WC predicts that HfSr4Ge3O12 (P-1) has a CBM effective mass of 0.39 m0. DFT-PBEsol predicts that AgBr (P42/mnm) has a maximum zone-centre phonon frequency ω_max of the modelled cell of 154.6 cm⁻¹. DFT (LDA) gives Au2RhRu (I-4m2) a calculated E_gap of 0.0 eV. optB88-vdW gives CsCdBi (P4/nmm) (+5.4% shear strain between [100] and [001]) a DOS within ~0.2 eV of E_F of 0.141 states/eV per atom. DFT-PBEsol predicts that ScSnTe (P4/nmm) (+1% biaxial strain in the (001) plane, other dimensions held) has a DOS within ~0.2 eV of E_F of 0.525 states/eV per atom, a strain energy of 2.692 meV/atom and an average in-plane stress (tensile positive) of 1.670 GPa. r²SCAN+D3(BJ) predicts that HfZr2Se3Te3 (P3m1) (at 3 GPa) has a lattice constant a of 3.783 Å, a cell parameter along the c axis of 18.77 Å, a calculated density of 7.001 g/cm3, a ⟨d_NN⟩ of 2.752 Å, a shortest bond length from Hf to its first coordination sphere of 2.666 Å and a largest Hf–ligand distance in the first coordination shell of 2.667 Å. PET-OMat-S (machine-learned potential) gives NiSrGe3 (I4mm) a softest optical mode frequency at q = 0 (negative if unstable) of 98.28 cm⁻¹. BEEF-vdW gives GaSBr (Pmn21) a CBM effective mass of 0.40 m0. DFT-r2SCAN predicts that CdSO4 (Cmcm) has a volume per atom of 12 A^3/atom. Measurements on CdSO4 (Pmn21) find a volume of 12.12 Å³/atom (diffraction). r²SCAN+D3(BJ) predicts that AuBrCl (P21/m) has a softest optical mode frequency at q = 0 (negative if unstable) of 16.13 cm⁻¹. DFT-r2SCAN predicts that W2Ca3As6 (I4/mmm) has a calculated density of 5.735 g/cm3, a ⟨d_NN⟩ of 2.563 Å, a lattice constant a of 4.644 Å, a cell parameter along the c axis of 25.18 Å and a mean first-shell distance ⟨R⟩ for the As site of 2.454 Å. DFT (LDA) predicts that W2Ir3Zn (P4/mmm) has a DOS within ~0.2 eV of E_F of 0.446 states/eV per atom. DFT-PBEsol predicts that BiTaO4 (bismuth tantalate) (C2) has a calculated smallest valence-to-conduction band gap at the same k-point of 2.715 eV. In experiments on BiTaO4 (P-1), the band gap is 2.77 eV (powder, UV-visible diffuse reflectance). DFT (LDA) gives In2GaAlAs4 (P3m1) (remark: doubtful: it includes the strain energy of another functional's geometry) a formation enthalpy of -0.3 eV per atom. r²SCAN+D3(BJ) predicts that ScSb2Se2S2Br (C2/m) has a volume per atom of 25 A^3/atom. DFT-PBEsol gives LiNaSe (P4/nmm) a CBM effective mass of 0.23 m0.